Simulation summary

PtCu(110) slab (P4mm, #99), 3.9 Å film | PBE | work function 5.4 eV
ordered W0.25Mo0.75C (Imm2, #44) | r2SCAN | calculated band gap 0.0 eV
β-tin elemental silicon (I4_1/amd, #141), neutral single vacancy, 32-atom cell | PBE+D3(BJ) | density of states within about 0.4 eV of the Fermi level 0.362 states/eV per atom
MoSiC2 (P63mc) | PET-MAD-S 1.6 (machine-learned potential) | volume 12 Å³/atom
vacancy-ordered double perovskite cesium chlorostannate | PBEsol | calculated band gap 2.6 eV [experimental value: optical gap = 4.89 eV (powder, diffuse reflectance)]
ordered Cd0.5Hg0.5Te (R3m, #160), neutral cadmium-on-mercury antisite defect, 28-atom cell | PBE | mean outward shift of the defect site's first shell of neighbours -0.011 Å | largest shift of a host atom 0.012 Å
BaSrSi4 (I-4m2), (100) surface, 6.7 Å film | PBEsol | work function 3.3 eV
GeBiSbSe4 (R3m, #160), neutral vacant antimony site, 28-atom cell | r2SCAN+rVV10 | calculated widest gap near the Fermi level 0.332 eV | calculated gap between filled and empty levels 0.000 eV